First-principles data

Q: What does HSE06+D3 give for HfPt₂S₂Se₄ (space group P3m1) (-0.8% biaxial strain in the (0001) plane)?
A: The theoretical smallest valence-to-conduction band gap at the same k-point is 1.630 eV, the energy relative to the unstrained structure is 1.697 meV/atom and the average in-plane stress (tensile positive) is -1.460 GPa.

Q: What does HSE06 give for SrLa₂SnO₆ (space group R3̄) (on the lattice of CaLa2SnO6)?
A: The theoretical smallest valence-to-conduction band gap at the same k-point is 6.444 eV and the directionally averaged hole effective mass (harmonic mean) is 1.024 m₀.

Task: estimate the M08-HX result for Mg₃Cd₃S₄Se₂ (space group P3m1) (+3% biaxial strain in the (0001) plane, other dimensions held).
Answer: theoretical smallest valence-to-conduction band gap at the same k-point 4.423 eV

Q: What does HSE06 give for Sc2Se2Te (space group Immm) (-1% biaxial strain in the (001) plane)?
A: The theoretical smallest valence-to-conduction band gap at the same k-point is 2.033 eV, the directionally averaged hole effective mass (harmonic mean) is 0.242 m₀, the energy relative to the unstrained structure is 2.128 meV/atom and the average in-plane stress (tensile positive) is -1.280 GPa.

Q: What does TM give for Li4CuBr5 (space group R3m)?
A: The theoretical smallest valence-to-conduction band gap at the same k-point is 1.677 eV.

Task: estimate the HSE06 result for Na₃VTe₄ (space group R3m) (at 3 GPa).
Answer: theoretical smallest valence-to-conduction band gap at the same k-point 0.677 eV

Q: What does GW (G0W0 from r²SCAN) give for Sr₂PbH₈ (space group C2/m) (on the lattice of Sr2SnH8)?
A: The theoretical smallest valence-to-conduction band gap at the same k-point is 3.172 eV.

Q: What does r2SCAN give for Cd₄HgSe₂Te₃ (space group R3m) (at 4 GPa)?
A: The theoretical smallest valence-to-conduction band gap at the same k-point is 0.449 eV.

Q: What does CAM-B3LYP give for Ba₂UCdO₆ (space group Fm3̄m)?
A: The theoretical smallest valence-to-conduction band gap at the same k-point is 7.120 eV.

Task: estimate the optB88-vdW result for CaO6I2 (space group C2/c).
Answer: theoretical smallest valence-to-conduction band gap at the same k-point 3.454 eV

Task: estimate the PBEsol+D3(BJ) result for C₂₂H₈S₆ (space group P1̄).
Answer: theoretical smallest valence-to-conduction band gap at the same k-point 0.955 eV

Q: What does DD-r²SCANH give for NaAg₃HfTe₄ (space group P4̄3m)?
A: The theoretical smallest valence-to-conduction band gap at the same k-point is 3.276 eV.

Task: estimate the HSE12 result for α-N (space group Pa-3) (at 1 GPa) (remark: doubtful: the result may owe much to the strain of another method's geometry).
Answer: theoretical smallest valence-to-conduction band gap at the same k-point 10.01 eV
As measured, N2 (Pa-3) has an optical gap of 8.5 eV (film, 6 K, VUV absorption).

Q: What does GFN1-xTB (tight binding) give for W4Se5S3 (space group Cm)?
A: The theoretical smallest valence-to-conduction band gap at the same k-point is 1.891 eV.

Q: What does HSEsol give for In₂Al₄Sb₃As₃ (space group P3m1) (on the lattice of Ga2Al4Sb3As3)?
A: The theoretical smallest valence-to-conduction band gap at the same k-point is 0.383 eV.

Task: estimate the r2SCAN result for In₄Al₂Sb₃As₃ (space group P4̄m2) (-1.2% biaxial strain in the (001) plane).
Answer: theoretical smallest valence-to-conduction band gap at the same k-point 0.220 eV

Task: estimate the LDA result for Ge₂Sn₃ZnO₆ (space group P4mm).
Answer: theoretical smallest valence-to-conduction band gap at the same k-point 1.200 eV

Task: estimate the HSE06 result for TiWO5 (space group Cm).
Answer: theoretical smallest valence-to-conduction band gap at the same k-point 2.929 eV

Task: estimate the GW (G0W0 from HSE06) result for Al₂SeSCl₂ (space group Pm) (+2.4% uniaxial strain along [010]).
Answer: theoretical smallest valence-to-conduction band gap at the same k-point 5.891 eV and median ħω of optical transitions 10.11 eV

Q: What does HSE06 give for LiAgCrO₄ (space group I4̄)?
A: The theoretical smallest valence-to-conduction band gap at the same k-point is 3.272 eV and the median ħω of optical transitions is 7.616 eV.

Q: What does HISS give for Y₃Sc₃Al₂N₈ (space group R3m) (-0.75% uniaxial strain along [1-100])?
A: The theoretical smallest valence-to-conduction band gap at the same k-point is 2.390 eV, the energy relative to the unstrained structure is 0.618 meV/atom and the σ (uniaxial, tension positive) is -2.294 GPa.

Task: estimate the rev-vdW-DF2 result for C₆H₆AlIO₂ (space group P1̄) (at 0.5 GPa).
Answer: theoretical smallest valence-to-conduction band gap at the same k-point 3.104 eV

Task: estimate the r²SCAN+rVV10 result for stannic selenide (space group R3̄m) (on the lattice of ZrSe2).
Answer: theoretical smallest valence-to-conduction band gap at the same k-point 0.823 eV
When unstrained SnSe2 (CdI2 type, P-3m1) is measured, the smallest direct gap is 1.97 eV (single crystal, 77 K, allowed direct transitions, optical absorption edge).

Task: estimate the BEEF-vdW result for Bi₂STe₂ (space group P2/m).
Answer: theoretical smallest valence-to-conduction band gap at the same k-point 0.813 eV
As measured, Bi2STe2 (R-3m) has a band gap of 0.22 eV (polycrystal, from the Seebeck coefficient against temperature).